First-principles data

anti-CdCl2-type Cs2O (space group R-3m)
functional: GW (G₀W₀@r²SCAN)
theoretical min. direct gap: 2.99 eV
VBM quasiparticle weight Z: 0.69
Z(CBM): 0.82
theoretical band-gap energy (incl. SOC): 2.44 eV
theoretical direct band gap with SOC: 2.97 eV
measured: smallest direct gap 2.2 eV (powder, 4.2 K, optical absorption), band gap 2.0 eV (n-type)